Computed values

Calculations on Fe<sub>2</sub>Co<sub>2</sub>Sn in R-3m, rhombohedral with DFT (LDA) yield a wavenumber of the lowest-lying optical phonon at the Brillouin zone centre (negative if imaginary) of 174.9 cm-1.
With optB86b-vdW, we obtain for ZrTaFe<sub>2</sub>Ir<sub>2</sub>Ga<sub>2</sub> in P-4m2, tetragonal an average DOS within approximately ±0.2 eV of the Fermi level of 0.320 states/eV per atom, a DOS spin polarization near E<sub>F</sub> of 70.68 % and a highest spin magnetic moment among all atomic sites of 0.555 μ_B.
Calculations on BaAl2B2O7 in Cmcm with hybrid DFT (HSE06) yield a calculated lowest direct bandgap of 7.168 eV. Experiment gives BaAl2B2O7 (R32) an optical gap of 6.19 eV.
Calculations on YSc<sub>2</sub>Al<sub>2</sub>N<sub>5</sub> in C2/m, monoclinic (biaxially strained by +1% in the (001) plane) with hybrid DFT (HSE06) yield a calculated bandgap energy of 1.9 eV.
With DFT (PBEsol), we obtain for Pt<sub>5</sub>CuP in P4/mmm, tetragonal (cell parameters taken from Pt<sub>5</sub>AgP) a single-crystal elastic constant C33 of 271.3 GPa, a single-crystal elastic constant C44 of 58.57 GPa, a Poisson's ratio (Voigt–Reuss–Hill average) of 0.356, a polycrystalline longitudinal sound velocity of 4.113 km/s, a transverse acoustic velocity v<sub>T</sub> in polycrystalline form of 1.945 km/s and an elastic Debye temperature θ<sub>D</sub> of 262.9 K.
Calculations on MoRu2Zn in Fm-3m with hybrid DFT (HSE06) yield a Poisson's ratio (Voigt–Reuss–Hill average) of 0.305, a polycrystalline longitudinal sound velocity of 6.341 km/s, a transverse acoustic velocity v<sub>T</sub> in polycrystalline form of 3.357 km/s and an elastic Debye temperature θ<sub>D</sub> of 465.2 K.
With EAM (force field), we obtain for Ta<sub>5</sub>Ag<sub>3</sub> in C2/m, monoclinic a volume of 18 A^3/atom.
With BLYP, we obtain for Au3VSSe3 in R3m (remark: doubtful: it includes the strain energy of another functional's geometry) a formation energy from the elements of -0.3 eV per atom.